Simulation summary

At the r2SCAN+D4 level, Sb2Te3 (P-3m1) (remark: doubtful: it includes the strain energy of another functional's geometry) shows a ΔH_f of -0.13 eV atom⁻¹. Experiment gives Sb2Te3 (rhombohedral, R-3m) a formation enthalpy of -56.5 kJ/mol (298 K).

At the GGA-PBEsol level, AgFeS2 (I-42d) shows a highest spin magnetic moment among all atomic sites of 2.805 μ_B.

According to HISS, a (100)-oriented surface of LaPtGa₃ (I4mm) (6.5 Å film) has an E_vac − E_F of 4.07 eV.

According to PBEsol+D3, a nanosheet of Po₃Bi₂ (R-3m) (3 layers) has an E_vac − E_VBM of 4.67 eV.

According to HSE06, a (11-20)-oriented surface of Rb₂NaIrCl₆ (P-3m1) (7.0 Å film) has a mean nearest-neighbour distance of 2.567 Å, a film thickness (nucleus to nucleus) of 6.498 Å and a shortest interatomic distance d_min of 2.345 Å.

According to GGA-PBEsol, ZnV2O6 (Amm2) has a calculated band gap E_g of 1.51 eV. When ZnV2O6 (C2/m) is measured, the band gap is 2.09 eV (powder, diffuse reflectance).

At the AM05 level, a (11-20)-oriented surface of Ni₂In₃ (P-3m1) (4.4 Å film) (remark: doubtful) shows an electronic density of states near the Fermi level (within about 0.2 eV) of 0.608 states/eV per atom.

At the GGA-PBEsol level, a Ga_Zr center (6-fold site) in hexagonal zirconium monoxide (1 in 18) shows an energy of substitution of 3.44 eV.

At the Stillinger-Weber (force field) level, ZnCd5Se3S3 (Pm) shows a Debye temperature from elastic constants of 295.3 K.

According to r²SCAN, an Al_Co center (site 2 of 3) in Ti₆MoCo₅ (C2/m) (1 in 15) (remark: doubtful: the cells may be in different spin or electronic states, so their differences needn't come from the stated change) has an electronic density of states near the Fermi level (within about 0.4 eV) of 0.587 states/eV per atom and a total magnetic moment per cell of 8.693 μ_B.

At the HSE06 level, a neutral Heᵢ center in Cs₂ZnS₂ (Ibam) (30-atom cell) shows a calculated max. energy gap near E_F of 3.717 eV and a calculated highest occupied to lowest unoccupied eigenvalue gap of 3.717 eV.

According to GGA-PBEsol, Ni₃Te₂Se₄ (C2/m) has a mean atomic volume of 18.6 Å^3/atom.

According to HSE06, a (11-20)-oriented surface of zinc selenide (R3m) (10.0 Å film) has an electron affinity (EA) of 3.47 eV. When ZnSe (cubic, F-43m) is measured, the electron affinity is 4.09 eV.

At the SevenNet-l3i5 (machine-learned potential) level, ZrPtPd4 (F-43m) shows a bulk modulus B of 183 GPa.

At the r²SCAN level, TbCu4In (F-43m) shows an electronic density of states near the Fermi level (within about 0.4 eV) of 0.298 states/eV per atom, a degree of spin polarisation around E_F of -44.47 % and a highest spin magnetic moment among all atomic sites of 5.848 μ_B.

According to r2SCAN+D3(BJ), a neutral Al_Mg center in CaMgAl₄ (F-43m) (48-atom cell, from the pure elements) (remark: doubtful: it includes the strain energy of another functional's geometry) has a formation energy E_f of 0.85 eV.

At the PET-OMat-S (machine-learned potential) level, a Cd_Mg center in MgIr₂In (Fm-3m) (1 in 8) shows an energy of substitution of 1.39 eV.

According to vdW-DF-cx, a Bi_S center (site 1 of 4) in CdHgSSe (Cm) (1 in 8) (remark: doubtful) has a total magnetic moment per cell of 0.222 μ_B and a highest spin magnetic moment among all atomic sites of 0.093 μ_B.

According to r²SCAN, a neutral In_As center (site 7 of 7) in In₇AlPAs₇ (Pmm2) (32-atom cell) (remark: doubtful: the moment doesn't fit the electron count, so bands are partly filled on this k-mesh) has a calculated highest occupied to lowest unoccupied eigenvalue gap of 0.000 eV.

At the r²SCAN level, a Na_Rb center in RbSn₂Br₅ (Fmmm) (1 in 4) shows an energy of substitution of 1.02 eV.

At the GGA-PBEsol level, Na₂AgAuPb₂Se₄ (P-1) shows a harmonic mean of the directional hole effective masses of 0.490 m0 and a formation energy referenced to the P2/c phases of NaAuPbSe₂ and NaAgPbSe₂ of -2.025 meV per atom.

According to TASK, a (11-20)-oriented surface of SrMgZn₂ (R-3m) (9.2 Å film) has an electronic density of states near the Fermi level (within about 0.2 eV) of 0.469 states/eV per atom.

At the LDA level, a (010)-oriented surface of CrAl (Pnma) (4.1 Å film) (remark: doubtful) shows a highest spin magnetic moment among all atomic sites of 1.564 μ_B.

According to MACE-MPA-0 (machine-learned potential), Sr3InO (P63/mmc) (remark: without LO-TO splitting) has a top zone-centre optical mode of 381 1/cm.